Computed values

Calculations on NiAgPd₂In₂ (P3m1, no. 156) (-1% biaxial strain in the (11-20) plane) with HISS yield a V/N of 16.0 Å^3/atom.
With rev-vdW-DF2, we obtain for tin tetrahydride (C2/c, no. 15) a V/N of 15.4 Å^3/atom.
When SbSBr (Pnma) is measured, the volume is 26.18 Å³/atom (diffraction). With rev-vdW-DF2, we obtain for antimony sulfide bromide (P3m1, no. 156) a V/N of 28.1 Å^3/atom.
With vdW-DF2, we obtain for Hf₁₀PdPt (C2/m, no. 12) a V/N of 21.8 Å^3/atom.